Calculations on WIr3O8 [R-3] with PBEsol yield a volume of 9.7 A^3/atom.
Calculations on Ge9Si [I-4] with GAM yield a volume of 24.4 A^3/atom.
With PET-OMAD-S (machine-learned potential), we obtain for cesium zirconium chloride (Cs2ZrCl6) [P-3m1] a volume of 30.1 A^3/atom. In the lab, Cs2ZrCl6 (Fm-3m) shows a volume of 31.31 Å³/atom (diffraction).
Calculations on FeGeRuTi [F-43m] with PBEsol yield a volume of 12.7 A^3/atom.
With HSE06, we obtain for HgSnBiP [I212121] a volume of 31.0 A^3/atom.
With MACE-MPA-0 (machine-learned potential), we obtain for ordered Ga0.75Al0.25Sb0.5As0.5 [Amm2] a volume of 26.6 A^3/atom.
With PBEsol, we obtain for Ca2La4NOSn2 [I4/mmm] a volume of 24.4 A^3/atom.
Calculations on ordered Al0.6Ga0.4As [Imm2] with PBEsol+D3(BJ) yield a volume of 22.4 A^3/atom.
Calculations on CdN2Ta [I41/amd] with HSE06 yield a volume of 11.7 A^3/atom.
Calculations on ordered Cd0.25Zn0.75Se [R3m] (at 3 GPa) with LDA yield a volume of 22.2 A^3/atom.
With PET-MAD-S 1.6 (machine-learned potential), we obtain for KNa2ZnH5 [Immm] a volume of 12.7 A^3/atom.
With AM05, we obtain for stannite copper cadmium germanium selenide (+0.8% uniaxial strain along [100]) a volume of 23.6 A^3/atom.